Compound & Symmetry & System & Method & Result & expt. \\
\hline
Au4ZnGa2 & R-3m & - & r2SCAN & plasma frequency 7.77 eV; rms Fermi velocity 12.5 ×10⁵ m/s; resistivity times mean free path 10.4 ×10⁻¹⁶ Ω m²; lowest plasma frequency 7.32 eV; highest plasma frequency 7.98 eV; resistivity times mean free path along best axis 9.85 ×10⁻¹⁶ Ω m² & - \\
Pu$_2$PaBa$_3$O$_9$ & C2/m & - & r2SCAN & net moment 0.0 μB per atom & - \\
Pt$_2$CaSr$_2$ & Immm & - & r2SCAN & unscreened plasma energy of free electrons 3.30 eV; least unscreened plasma energy over polarisations 2.74 eV; lowest plasmon 6.73 eV; plasmonic quality −ε1/ε2 at 633 nm 0.30; sunlight absorbed by an opaque piece 50 %; daylight through a 10 nm film 47 % & - \\
In$_9$Mg$_3$Sr & C2/m & - & r2SCAN & width of hyperbolic range 0.00 eV; mean interband ε2 from 800 to 2500 nm 72 & - \\
Au$_2$AgNiBa$_6$ & R3 & - & r2SCAN & electrons per atom (filled shells, Au 5d) 9.9; band centre from the Fermi level (filled shells, Au 5d) -4.77 eV & - \\
InFe$_2$Hf$_3$ & P4/mmm & - & r2SCAN & sizes of spin moments (with spin-orbit coupling, Fe) 1.65 μB; net spin moment (with spin-orbit coupling) 1.43 μB per formula unit & - \\
AgPtMg$_6$ & R$\bar{3}$m & - & r2SCAN & width of hyperbolic range 0.00 eV; mean interband ε2 from 800 to 2500 nm 18 & - \\
In$_4$Zn$_2$Ba$_3$ & C2/m & - & r2SCAN & field gradient Vzz (Zn) 10.8 ×10²¹ V/m²; field gradient's asymmetry (Zn) 0.12; quadrupole coupling size (Zn) 31.9 MHz; highest NQR line (Zn) 9.55 MHz & - \\
FeMnBaF$_7$ & Cc & - & r²SCAN+U shifted to the HSE06 gap & refractive index at long wavelengths 1.58; electronic permittivity 2.51; refractive index at 589 nm 1.61; birefringence at long wavelengths 0.029; birefringence at 589 nm 0.046; Abbe number 25 & - \\
Cs$_2$Sb & Pnma & 121Sb Mössbauer spectrum & r²SCAN+rVV10 & mean isomer shift against InSb 0.33 mm/s & - \\
Na2MgNiF6 & P21/c & - & r²SCAN+U & mean Bader charge (Na) 0.91 e; mean Bader charge (Mg) 1.79 e; mean Bader charge (Ni) 1.49 e; mean Bader charge (F) -0.85 e & - \\
AgPt$_2$Ni & R$\bar{3}$m & - & r2SCAN & states at the Fermi level 0.66 per eV per atom & - \\
GaIn$_5$La$_2$ & Amm2 & - & r2SCAN & absorption of a small sphere in water (400 to 700 nm) 16 μm²/μm³; absorption of a small sphere in water (700 to 1350 nm) 3.0 μm²/μm³ & - \\
Pt$_4$Fe$_5$ & I4/mmm & - & r2SCAN & plasma frequency 5.57 eV; rms Fermi velocity 5.50 ×10⁵ m/s; resistivity times mean free path 11.6 ×10⁻¹⁶ Ω m²; lowest plasma frequency 5.41 eV; highest plasma frequency 5.87 eV; resistivity times mean free path along best axis 8.30 ×10⁻¹⁶ Ω m² & - \\
Ga$_2$Rh$_4$FeY & P4/mmm & - & r2SCAN & bulk modulus 177 GPa & - \\
MgCo6As2P2 & Amm2 & - & r2SCAN & volume 12 Å³ per atom & - \\
C$_{15}$H$_{17}$N$_5$O & P$\bar{1}$ & - & r²SCAN+rVV10 & electron mass (at 20° from [1−10]) 3.1 m_e; electron mass (at 18° from [110]) 5.3 m_e & - \\
Co$_7$W & P$\bar{6}$m2 & - & r2SCAN & magnetisation 1.15 T; spin polarisation at Fermi level -50 % & - \\
PdRhRuNb & Pmmm & - & r2SCAN & interband ε2 (0.5 eV) 41; interband ε2 (0.75 eV) 41; interband ε2 (1 eV) 43; interband ε2 (1.25 eV) 39; interband ε2 (1.5 eV) 52; interband ε2 (2 eV) 48 & - \\
Al$_3$Ni$_2$La$_5$ & Cmcm & - & r2SCAN & electrons per atom (filled shells, La 5d) 2.3; band centre from the Fermi level (filled shells, La 5d) -1.57 eV; electrons per atom (filled shells, La 4f) 0.2; band centre from the Fermi level (filled shells, La 4f) -1.15 eV; electrons per atom (filled shells, Ni 3d) 8.9; band centre from the Fermi level (filled shells, Ni 3d) -2.05 eV & - \\
NpBa$_2$K$_3$S$_6$ & C2/m & - & r²SCAN+rVV10 & band centre from the valence band top (filled shells, Np 5f) -1.00 eV; electrons per atom (filled shells, S 3p) 5.0; band centre from the valence band top (filled shells, S 3p) -1.52 eV & - \\
ScCo4Ga3 & P4/mmm & - & r2SCAN & elastic constant (C11) 285 GPa; elastic constant (C12) 47.6 GPa; elastic constant (C13) 101 GPa; elastic constant (C33) 274 GPa; elastic constant (C44) 103 GPa; elastic constant (C66) 61.2 GPa & - \\
HfAg$_3$TlTe$_4$ & P$\bar{4}$3m & - & r²SCAN+rVV10 shifted to the HSE06 gap & direct absorption at 589 nm 0.00 per μm; efficiency of an ideal solar cell 0.5 μm thick by direct absorption 6.1 % & - \\
AgSn3Se4 & Cmmm & - & r²SCAN+rVV10 & volume 25 Å³ per atom & - \\
Al$_3$CuIr$_2$Sc$_3$ & P$\bar{6}$2m & - & r2SCAN & width of hyperbolic range 0.00 eV; mean interband ε2 from 800 to 2500 nm 36 & - \\
Cs4AsF & C2/c & - & r²SCAN+rVV10 & energy of formation -1.2 eV per atom & - \\
In$_2$RhBa$_8$ & C2/m & - & r2SCAN & shear modulus 4.8 GPa; Young's modulus 12.3 GPa; Poisson ratio 0.30; density 4.22 g/cm³; hydrostatic bulk modulus 9.5 GPa; universal anisotropy index 2.3 & - \\
TaRbN$_2$ & I$\bar{4}$2d & - & HSE06 & calculated least direct gap 3.47 eV; calculated band gap with spin-orbit coupling 3.42 eV; calculated least direct gap with spin-orbit coupling 3.43 eV & TaRbN2 (Pbca): band gap = 2.5 eV (powder, diffuse reflectance) \\
Mg4GaSn5 & P4/mmm & - & r2SCAN & volume 23 Å³ per atom & - \\
AgRuBa$_6$ & P$\bar{3}$1c & - & r2SCAN & calculated band gap 0.0 eV & - \\
BiZn$_4$Au$_3$Ba$_2$ & P$\bar{4}$m2 & - & r2SCAN & electrons per atom (filled shells, Ba 5p) 6.0; band centre from the Fermi level (filled shells, Ba 5p) -13.88 eV; electrons per atom (filled shells, Au 5d) 9.8; band centre from the Fermi level (filled shells, Au 5d) -4.65 eV; electrons per atom (filled shells, Zn 3d) 10; band centre from the Fermi level (filled shells, Zn 3d) -7.51 eV & - \\
Cu4AgZn2 & Immm & - & r2SCAN & absorption of a small sphere in water (400 to 700 nm) 23 μm²/μm³; absorption of a small sphere in water (700 to 1350 nm) 1.8 μm²/μm³ & - \\